Computed values

crystal, symmetry, system, functional, net magnetic moment [μB per atom], measured
V3NiAl2B, #227, -, DFT-PBE, 0.00, -
LaRu3Pb2, #191, pressurized to 3 GPa, DFT-PBEsol, 0.09, -
Fe3Co3Zn2C2, #99, "biaxial ε∥ = +2%, (001) plane", DFT-PBE, 0.54, -
KTiSe2, R3m, -4.5% biaxial strain in the (0001) plane, DFT-r2SCAN, 0.22, -
stannite-type copper iron tin selenide, -, -, r2SCAN+rVV10, 0.00, -
LiCoF4, #14, +2% strain applied along the [010] axis, DFT-PBE, 0.00, -
MnBr2, C2/m, -0.8% biaxial strain in the (001) plane, r2SCAN+rVV10, 0.00, -
NbMnB4, #47, -, DFT-r2SCAN, 0.00, -
Ni3Cu2SnO8, #186, -, PBE+U, 0.14, -
vanadium(IV) telluride (VTe2), -, "2D form, lattice parameters set to WTe2 values", DFT-PBE, 0.33, -
VPtSe4, #164, -, PBE+D3(BJ), 0.21, -
Fe3Sn, #194, FM state, DFT-PBEsol, 1.64, "Fe3Sn (P63/mmc): saturation moment per atom 1.7 μB (single crystal, 2 K, SQUID magnetometry)"
PbTi3Ge4, #38, lattice parameters set to PbSi3Ge4 values, DFT-PBE, 0.14, -
FeNiCl4, #12, +0.8% strain applied along the [010] axis, rev-vdW-DF2, 1.00, -
MnFePd3Ni3, #99, "biaxial ε∥ = -0.5%, (001) plane", DFT (LDA), 1.14, -
CrCl3, -, sheet, DFT-PBE, 0.75, -